Calculated properties

Calculations on Ti2AlC MAX phase with vdW-DF3-opt2 (remark: the same as without the splitting, since it is a metal in vdW-DF3-opt2) yield a highest phonon at Γ with LO-TO splitting of 652 cm⁻¹.

With r2SCAN meta-GGA, we obtain for rock-salt KCl in Fm-3m a calculated least direct gap of 5.83 eV. In experiments on it, the band gap is 8.5 eV.

Calculations on IrSi3 in P63mc with r²SCAN+D4 yield a net magnetic moment of 0.00 μB/atom.

Calculations on Ca3Cr2Si3O12 garnet with rVV10 yield a lattice constant a of 12.109 Å. Experiment gives it a = 11.95 Å (uvarovite (garnet, S1_4)).